Simulation summary

formula; symmetry; case; theory; remark; bulk modulus [GPa]; measured
bcc Ta; -; -; WC; -; 206; bulk modulus 200 GPa
Zr2HfO6; I4/mmm; -; DFT-PBEsol; -; 260; -
MgNi4S6; R-3; -; DFT-PBEsol; -; 123; -
Ga2PAs; P3m1; on the lattice of Al2PAs; PET-OMat-S (machine-learned potential); -; 68; -
Al2RhCo; P4/mmm; -; PET-OMat-S (machine-learned potential); -; 180; -
Al2MgAs2; R-3m; -; PET-MAD-S 1.6 (machine-learned potential); -; 66; -
MnW; Pm-3m; -; DFT-PBE; doubtful; 291; -
Pd3Co; Pm-3m; -; SevenNet-l3i5 (machine-learned potential); -; 189; -
ReCr3; P4/mmm; -; PET-OMat-S (machine-learned potential); -; 252; -
cubic ZrSrO3; Pm-3m; -; DFT-PBEsol; -; 165; ZrSrO3 (Pnma): bulk modulus 157 GPa (powder, quoted from McKnight et al. and Knight and Bull)
HfSi3C2Ge2; Pmm2; -; PET-MAD-S 1.6 (machine-learned potential); -; 117; -
ZrVCN; P4/mmm; -; DFT-PBEsol; doubtful; 266; -
Ga5InP3As3; Pm; -; GFN1-xTB (tight binding); -; 65; -
Nb3Ta2C2N3; Amm2; -; MACE-MPA-0 (machine-learned potential); -; 332; -
Al2B3N4P; Imm2; -; MACE-MPA-0+D3(BJ) (machine-learned potential); -; 214; -
CuAu-I AlGaAs2; -; -; DFT-PBEsol; -; 71; -
CuAu-ordered GaInSb2; -; -; PET-OMAD-S+D3(BJ) (machine-learned potential); -; 51; -
Cr2MoTiC2; P4mm; -; SevenNet-0 (machine-learned potential); -; 300; -
NaPF6; R-3; -; SevenNet-0 (machine-learned potential); -; 16; -
WC-type NbN; -; -; DFT-PBE; -; 314; NbN (hexagonal epsilon-NbN, P63/mmc): bulk modulus 360 GPa (powder, synchrotron XRD in diamond-anvil cell)
V2CO; R-3m; -; PET-OMat-S (machine-learned potential); -; 188; -
HgCdSe2; P-4m2; -; PET-OMAD-S (machine-learned potential); -; 51; -
zinc-blende InAs; -; -; DFT-PBEsol; -; 56; bulk modulus 61 GPa
Ta2ScLuO8; C2; -; DFT-PBE; -; 158; -
YSc2InN4; I4/mmm; -; PET-MAD-S 1.6 (machine-learned potential); -; 182; -
CrTi2C2N; I4mm; -; PET-OMat-S (machine-learned potential); -; 247; -
C; R-3; -; non-SCC DFTB (tight binding); -; 348; C (diamond, Fd-3m): bulk modulus 443 GPa (polycrystal, CVD diamond)
Ni5Pt2Fe; P4/mmm; -; EAM (force field); -; 202; -
Co5MgO6; Cm; -; rigid-ion Morse (force field); -; 117; -
PtIrW5Nb; Pmm2; -; PET-OMat-S (machine-learned potential); -; 274; -
AlP; R-3m; on the lattice of GaP; DFT-PBE; -; 81; unstrained AlP (F-43m): bulk modulus 95 GPa
Ti; Fm-3m; -; EAM (force field); -; 99; Ti (P63/mmc): bulk modulus 105.1 GPa (300 K)